Calculated properties

When half-Heusler HfNiSn [F-43m, cubic] is calculated with PET-MAD-S 1.6 (machine-learned potential) (remark: without LO-TO splitting), the ω_max(Γ) is 230 cm⁻¹.
When Cu2InAlSe4 [P-3m1, trigonal] is calculated with LDA+U, the volume is 23.6 Å³ per atom.
When wurtzite AlN (keeping the GaN lattice) is calculated with GGA-PBEsol, the static k value is 9.6. When unstrained AlN (wurtzite, P63mc) is measured, the static permittivity is 9.14.
When CdCl2 [R-3m, rhombohedral] ([1-100]–[0001] shear strain: +4.5%) is calculated with r2SCAN+D3(BJ), the strain energy per atom is 1.030 meV per atom and the shear stress is 0.273 GPa.
We ran r²SCAN on skutterudite IrSb3 (uniaxial strain ∥ [111]: -1.6%) and found that its volume is 25.2 Å³ per atom. In the lab, unstrained IrSb3 (Im-3) shows a volume of 24.73 Å³/atom (diffraction).
We ran GGA-PBEsol on La2ZrTiO7 [Cmc2_1, orthorhombic] and found that its effective mass of electrons is 1.93 m_0.
We ran GGA-PBEsol on TaNbCN [P3m1, trigonal] (uniaxial strain ∥ [0001]: +1.5%) and found that its avg. transverse strain εT is -0.626 %.
When AlB3As4 [Imm2] is calculated with vdW-DF-cx, the theoretical Eg is 0.00 eV.
When Co2NiSi6 [P-3m1, trigonal] (under 12 GPa) is calculated with r²SCAN, the density of states N(E) averaged over approximately EF ± 0.2 eV is 0.198 states/eV per atom.
When Ba2ScBiO6 [P4/mmm, tetragonal] is calculated with GGA-PBE, the mass density is 6.701 g cm⁻³, the mean distance to the closest neighbouring atom is 2.271 angstrom, the lattice parameter a is 4.265 angstrom, the c lattice constant is 8.509 angstrom and the average Bi-site bond length (6 nearest neighbors) is 2.119 angstrom.
We ran GGA-PBEsol on CsPbI2Br perovskite [P4/mmm, tetragonal] and found that its G_Hill is 7.89 GPa, its E_Hill is 20.75 GPa and its relative total energy (Pmmm phase taken as zero) is -10.77 meV per atom.
We ran MACE-MPA-0+D3(BJ) (machine-learned potential) on W4S7Se [Pm] (-0.8% biaxial strain in the (001) plane) and found that its strain energy per atom is 2.192 meV per atom and its mean in-plane normal stress in the tension-positive convention is -2.471 GPa.
We ran r²SCAN on Pb2SnTiO6 [Amm2, orthorhombic] (remark: doubtful) and found that its hole effective mass (harmonic mean over directions) is 0.667 m_0.
When CrFe2Al [Fm-3m, cubic] is calculated with PET-OMat-S (machine-learned potential), the bulk modulus K is 193 GPa.
When calcite-type InBO3 is calculated with GGA-PBE, the theoretical minimum direct band gap is 2.805 eV.
We ran MACE-MPA-0 (machine-learned potential) on TaTiN [P4/nmm, tetragonal] and found that its volume is 12.7 Å³ per atom.
We ran r²SCAN on a 2D form of SnO (in-plane εxx = εyy = +1%) and found that its electron affinity (EA) is 2.99 eV.
When L10 PdZn (uniaxial strain ∥ [001]: -1.6%) is calculated with GGA-PBE, the lowest optical-branch frequency at the BZ center (negative for an imaginary mode) is 152.7 cm⁻¹.
When Hf3NbO8 [Pm-3m, cubic] is calculated with GGA-PBEsol (remark: doubtful: the average over energy may be far from the value at the Fermi level itself, and can even change the other way), the density of states N(E) averaged over approximately EF ± 0.4 eV is 0.325 states/eV per atom.
When NbMoPt2 [Pm, monoclinic] (biaxial ε∥ = -2%, (001) plane) is calculated with GGA-PBEsol, the density of states N(E) averaged over approximately EF ± 0.2 eV is 0.883 states/eV per atom, the strain energy per atom is 16.57 meV per atom and the mean in-plane normal stress in the tension-positive convention is -7.930 GPa.
When Cs4PdNiAs4 [C2/m, monoclinic] is calculated with GGA-PBE (remark: doubtful: it includes the strain energy of another functional's geometry), the formation enthalpy is -0.46 eV per atom.
We ran WC on CaHI [P6_3/mmc, hexagonal] and found that its volume is 21.5 Å³ per atom. Experiment gives CaHI (P4/nmm) a volume of 24.70 Å³/atom (diffraction).
When CoAg2Al [P3m1, trigonal] (uniaxial strain ∥ [11-20]: +1.5%) is calculated with r²SCAN, the density of states N(E) averaged over approximately EF ± 0.2 eV is 0.392 states/eV per atom, the mean magnitude of the group velocity on the Fermi surface is 5.835 10⁵ m/s, the spin polarization near EF is -14.16 % and the maximum site-projected spin moment is 1.561 μ_B.
We ran GFN1-xTB (tight binding) on B2NAs [P3m1, trigonal] and found that its volume is 9.8 Å³ per atom.